DFT results

* Cs2S2O6 (space group P63mc): r2SCAN+rVV10 atomic volume 19.2 Å^3/atom; vs lab value: volume = 20.19 Å³/atom (diffraction)
* KNaLi2C2O6 (space group P-3): the Bethe-Salpeter equation (on r2SCAN's bands) Bethe-Salpeter binding energy E_b of the first singlet exciton 3.121 eV, E(first bright exciton) − E(S_1) 2199 meV, exciton singlet–triplet splitting 307.9 meV
* Cu3I2Cl (space group Imm2): r2SCAN+D4 smallest energy separation to the next band among states near the valence band maximum 0.01 eV, m_h* along the lightest direction 0.54 m₀, highest hole effective mass in any crystal direction 2.93 m₀, energy separation to the next band at the valence band maximum 0.07 eV, maximum electron or hole effective mass over all directions 2.93 m₀, max(m*_DOS,e, m*_DOS,h) 1.43 m₀
* ScRh2Ge2 (space group I4/mmm): r²SCAN ω_max(Γ) without LO-TO splitting 310 cm⁻¹, wavenumber of the softest optical phonon 117 cm⁻¹, frequency of Sc vibrating in phase with its periodic images 119 cm⁻¹
* YIn3Te4 (space group Pm-3m): r2SCAN+rVV10 ρ_calc 6.38 g/cm3, energy above the convex hull of competing phases 91 meV per atom, cohesion energy 3.50 eV/atom, DOS at E_F 0.42 per eV per atom
* In3Yb (space group Pm-3m): phonons alone in r2SCAN, at 300 K electron MFP at 300 K from r²SCAN 15.7 nm
* NiCuAl2 (space group Fm-3m): r²SCAN root-mean-square Fermi speed ⟨v_F²⟩^(1/2) 10.45 10⁵ m/s
* Al2YAsSe6 (space group P1): r²SCAN atomic volume 27.4 Å^3/atom
* LuCBr (space group C2/m), compare: mixture: BEEF-vdW energy of formation ΔE_f at the BEEF-vdW level -1.021 eV/atom, σ(ΔE_f) over the BEEF-vdW ensemble 0.111 eV/atom, spread of ΔE = E − E(competing-phase mixture) 23 meV per atom, ensemble probability of stability against decomposition into its competing phases 0.0 %
* ZnYb (space group Cmcm): r²SCAN atomic volume 23.8 Å^3/atom; vs lab value: ZnYb (Pm-3m): volume = 23.90 Å³/atom (diffraction)
* AgMg2NaP (space group P4/nmm): r2SCAN+rVV10, for the best-conducting or the mean polarisation lowest plasmon energy ħω_p (highest-conductivity or averaged polarization) 12.15 eV
* Ni4CaB (space group P6/mmm): r2SCAN, from the optical spectrum intraband plasma frequency 3.19 eV